t-LaNbO₄ (under biaxial strain of -0.75% in the (001) plane) was studied in PBE, where its ΔE vs. the undeformed cell equals 1.310 meV atom⁻¹ and its avg. in-plane stress (+ = tension) equals -1.750 GPa.
Ba₂BiTaS₆ (Fm-3m) was studied in PET-OMat-S (machine-learned potential), where its atomic volume equals 27.1 Å³ per atom.
Within EAM (force field), FeCo2Pt (P2/m) is found to have an atomic volume of 11.9 Å³ per atom.
Within PBE, ordered Si₀.₅Ge₀.₅ (Pmma) (uniaxial [001] strain of +2.4%) (remark: without LO-TO splitting) is found to have a highest Γ-point phonon frequency of 459 cm^-1. Experiment gives Si0.5Ge0.5 (diamond-type random alloy, Fd-3m) a highest zone-centre phonon of 490 cm⁻¹ (film, 300 K, Raman scattering).